compound & space group & system & functional & result & lab value \\
\hline
orthorhombic CaB$_{3}$O$_{5}$(OH) & Pna2$_{1}$, No. 33 & (110) surface plane, outermost layer H, subsurface O and H & r²SCAN & filled surface states above valence top 1.26 eV; empty surface states below conduction bottom 0.36 eV; tensile surface stress averaged over directions -0.2 N/m & - \\
A7 P & R-3m & (01-15) surface, ending in P over P & r²SCAN+rVV10 & work function 4.68 eV & P (orthorhombic black phosphorus, Cmce): work function 4.11 eV (UPS) \\